## WHg8SSe6 (P3m1)
r²SCAN results
remark: doubtful: it includes the strain energy of another functional's geometry
formation energy: 0.16 eV/atom

## Pb4AgO4Cl (P4/n), (001)-plane biaxial strain: -0.75%
rev-vdW-DF2 results
energy relative to the unstrained cell: 0.633 meV/atom
mean in-plane stress, positive in tension: -0.438 GPa

## orthorhombic Ba2SiO4, at 8 GPa
LDA results
calculated band gap: 5.02 eV

## W2Se3S (Cm), +3% equibiaxial strain in (100), other strain components zero
HSE06@PBE results
calculated smallest direct gap: 1.856 eV

## CaF2-type In2Au
BLYP+SOC results
volume: 27.6 Å³/atom
experiment: volume 22.91 Å³/atom (diffraction)

## NiHg3KF9 (P-6c2)
r²SCAN results
net magnetic moment: 0.14 μB/atom

## Al2PAs (R3m), +3% equibiaxial strain in (0001), other strain components zero
HSE06@PBE results
calculated band gap: 2.13 eV

## ZnGePAs (P3m1)
PBEsol+D3(BJ) results
volume: 20.6 Å³/atom

## NiFe (C2/m), +0.75% biaxial strain in the (100) plane
LDA results
net magnetic moment: 1.63 μB/atom
experiment: unstrained Fe0.5Ni0.5 (alloy, Fm-3m): saturation moment per atom 1.65 μB (magnetisation)

## NbTa (Cmmm)
PBE results
density: 12.46 g/cm³
mean distance to the nearest neighbour: 2.870 Å
lattice constant a: 3.315 Å
lattice constant b: 4.696 Å
lattice constant c: 4.687 Å
mean distance from the Nb site to its 8 nearest neighbours: 2.872 Å

## Ti2TaBa3O9 (P4/mmm)
PBE results
lattice constant a: 4.054 Å
lattice constant c: 12.24 Å
density: 6.870 g/cm³
mean distance to the nearest neighbour: 2.166 Å

## GaIn2As3 (I-4m2)
LDA results
formation energy: -0.23 eV/atom

## γ-TeO2 (P2_12_12_1), uniaxial strain ∥ [100]: +0.8%
PBE results
longest distance from Te to its first shell of neighbours: 2.217 Å
mean transverse strain: -0.056 %

## NbTaNa2O6 (P4/mmm)
HSE06@PBE results
calculated band gap: 3.59 eV

## WTaSe4 (P-6m2), uniaxial strain ∥ [11-20]: -0.75%
PBE+D3(BJ) results
volume: 20.3 Å³/atom

## Cd2BaPAs (P4mm)
r²SCAN results
mean electron effective mass: 0.24 m_e

## ZnPbSe2 (R-3m)
PET-MAD-S 1.6 (machine-learned potential) results
volume: 23.7 Å³/atom

## Al5Nb (P6_322)
r²SCAN results
density: 3.948 g/cm³
mean distance to the nearest neighbour: 2.785 Å
lattice constant a: 4.971 Å
lattice constant c: 8.958 Å
mean distance from the Nb site to its 12 nearest neighbours: 2.827 Å

## MoTi2SnS8 (P3m1)
PBE+D3(BJ) results
density: 4.166 g/cm³
mean distance to the nearest neighbour: 2.451 Å
lattice constant a: 3.406 Å
lattice constant c: 22.49 Å
mean distance from the Ti site to its 6 nearest neighbours: 2.420 Å

## Zr3Hf3C2N2 (Pm), (010)-plane biaxial strain: +1.6%
r²SCAN results
volume: 15.1 Å³/atom

## W2SeTe3 (P-3m1)
MACE-MPA-0 (machine-learned potential) results
remark: doubtful: it includes the strain energy of another functional's geometry
formation energy: -0.20 eV/atom

## Ge2BiSbS5 (R3m)
rev-vdW-DF2 results
lattice constant a: 3.868 Å
lattice constant c: 48.87 Å
density: 5.006 g/cm³
mean distance to the nearest neighbour: 2.644 Å
shortest distance from S to its first shell of neighbours: 2.528 Å
longest distance from S to its first shell of neighbours: 3.003 Å

## IrLaGe3 (I4mm), (001)-plane biaxial strain: +2%
r²SCAN results
strain normal to the (001) plane: -1.679 %

## HfSiC2 (P3m1)
PET-OMAD-S (machine-learned potential) results
elastic constant C11: 287.8 GPa
elastic constant C12: 102.8 GPa
elastic constant C13: 104.5 GPa
elastic constant C33: 335.2 GPa
elastic constant C44: -4.27 GPa